* indium monobromide (InBr) in Cmcm, under uniaxial strain of +2% in the [100] direction: GW (G₀W₀@PBE) computed E_g^dir 2.053 eV; vs experimental value: unstrained InBr (Cmcm): smallest direct gap = 2.33 eV (2 K, polarised reflection)
* HfPtS₄ in P2/m, +3% (100) biaxial strain, out-of-plane dimension fixed: r2SCAN+D3(BJ) computed E_g^dir 1.233 eV
* AsGa₂P in Cm, ε_biax = -1% in the (100) plane: HSE06@PBE computed E_g^dir 1.980 eV; vs experimental value: GaP0.5As0.5 (alloy, F-43m): smallest direct gap = 2.04 eV (polycrystal, 1e+17 carriers per cm³, 300 K, electroreflectance)
* Cd2MgSe3 in P3m1: r2SCANh computed E_g^dir 2.127 eV
* O₄SiSn in P2₁/c: HSE06@PBE computed E_g^dir 4.071 eV
* MgO₄Zn₃ in P3m1, ε_biax = -2.25% in the (101̄0) plane: PBE0@PBE computed E_g^dir 3.565 eV; vs experimental value: MgO4Zn3 (alloy, P63mc): band gap = 3.83 eV (film, optical absorption)
* willemite-II trisilicon tetranitride in I4̄3d, uniaxial [001] strain of +2.4%, laterally clamped: DFT (LDA) computed E_g^dir 3.972 eV; vs experimental value: unstrained Si3N4 (c (cubic), Fd-3m): band gap = 4.8 eV
* Pb2SnTiO6 in Pmm2, +2.25% shear strain between [100] and [001]: hybrid DFT (HSE06) computed E_g^dir 3.091 eV
* ZnHgTe2 in P-4m2: DFT-PBE (remark: doubtful: the gap is so narrow that the bands may be crossed or inverted) computed E_g^dir 0.133 eV
* MgSe₂Zn in P6₃mc, ε_biax = +3.6% in the (0001) plane: DFT (LDA) computed E_g^dir 1.169 eV
* titanium(IV) oxide (TiO₂) in C222₁: HSEsol computed E_g^dir 4.805 eV; vs experimental value: TiO2 (anatase, I41/amd): smallest direct gap = 3.5 eV
* wurtzite zinc telluride in P6₃mc, under uniaxial strain of -3% in the [0001] direction: HSE06@PBE computed E_g^dir 1.977 eV; vs experimental value: ZnTe (P63mc): band gap = 2.3 eV (nanostructure, micro-photoluminescence of single nanowires at room temperature)
* chalcopyrite silver gallium disulfide in I4̄2d, ε_biax = +2% in the (001) plane: HSE06@PBE computed E_g^dir 2.013 eV; vs experimental value: unstrained AgGaS2 (I-42d): band gap = 2.62 eV (298 K)
* AlB₂N₃ in Cmcm, at 4 GPa: vdW-DF computed E_g^dir 3.178 eV
* ScAlO3 in R32, -1.2% uniaxial strain along [0001]: DFT-PBE computed E_g^dir 4.375 eV
* LiH in Fm-3m, -1% biaxial strain in the (001) plane: GW (G₀W₀@PBE) computed E_g^dir 4.768 eV